Computed values

NbAlC in P4/nmm, No. 129 was studied in DFT (r2SCAN), where its average volume per atom equals 13.1 Å³ per atom.
Within DFT (PBEsol), Cs3Ag2Cl3I2 in I4/mmm is found to have an average volume per atom of 39.4 Å³ per atom.
When Cr2As (P4/nmm) is measured, the volume is 13.64 Å³/atom (diffraction). Cr2As in P4/nmm was studied in DFT (PBEsol) (remark: doubtful), where its average volume per atom equals 12.7 Å³ per atom.
Within DFT (PBEsol), Li4Mg4Bi3As in P-43m is found to have an average volume per atom of 23.9 Å³ per atom.
Within hybrid DFT (HSE06), Nb₃WRh₄Ni₈ in I4/mmm, No. 139 is found to have an average volume per atom of 12.7 Å³ per atom.
Within MS-B86bl, Mg₂Pt₅AsP in P4mm, No. 99 is found to have an average volume per atom of 15.9 Å³ per atom.
Within DFT (r2SCAN), Cs₂SrSe₂O₈ in R3̄m, No. 166 is found to have an average volume per atom of 17.9 Å³ per atom.
CaScHf₂N₄ in Imma, No. 74 was studied in PET-MAD-S 1.6 (machine-learned potential), where its average volume per atom equals 12.1 Å³ per atom.
Within PET-OMat-S (machine-learned potential), In₃AlGa₂N₅As in Cm, No. 8 is found to have an average volume per atom of 15.3 Å³ per atom.
Co2Cu5 in Immm was studied in MEAM (force field), where its average volume per atom equals 11.8 Å³ per atom.
Hf8B3C5 in I4/mmm was studied in MACE-MPA-0 (machine-learned potential), where its average volume per atom equals 13.3 Å³ per atom.
Within DFT (PBEsol), Mn₂VGeN in I4/mcm, No. 140 is found to have an average volume per atom of 10.8 Å³ per atom.
BaTiPt in P4/nmm, No. 129 was studied in PET-MAD-S 1.6 (machine-learned potential), where its average volume per atom equals 26.6 Å³ per atom.
gamma-indium monoselenide was studied in rev-vdW-DF2, where its average volume per atom equals 29.9 Å³ per atom.
Bi₃TeSe₃ in P2₁/m, No. 11 was studied in DFT (PBEsol), where its average volume per atom equals 32.1 Å³ per atom.
CaNi4Sn6 in I-42m was studied in r2SCAN+rVV10, where its average volume per atom equals 19.2 Å³ per atom.
Y₂PdGa in Fm3̄m, No. 225 was studied in r2SCAN+D3(BJ)-ATM, where its average volume per atom equals 22.0 Å³ per atom.
Within PET-OMAD-S (machine-learned potential), SnTe₃ in P4/nmm, No. 129 is found to have an average volume per atom of 30.9 Å³ per atom.
Within DFT (PBEsol), Rb2KCu3AsP in R3m is found to have an average volume per atom of 25.1 Å³ per atom.
Experimentally, Pt (Fm-3m) has a volume of 15.09 Å³/atom (diffraction). Within MEAM (force field), face-centered cubic platinum is found to have an average volume per atom of 15.0 Å³ per atom.
Ti₃W₃Al₂ in R32, No. 155 was studied in SevenNet-l3i5 (machine-learned potential), where its average volume per atom equals 15.4 Å³ per atom.
Within DFT (PBEsol), Ce₃SnS₈ in Pm3̄m, No. 221 is found to have an average volume per atom of 22.5 Å³ per atom.
Experimentally, FeNi3 (Pm-3m) has a volume of 11.14 Å³/atom (diffraction). Within DFT (r2SCAN), L12 FeNi3 in Pm-3m is found to have an average volume per atom of 10.8 Å³ per atom.
Within DFT (PBEsol), ordered Ba₁.₅Ca₁.₅Mg in C2/m, No. 12 is found to have an average volume per atom of 42.0 Å³ per atom.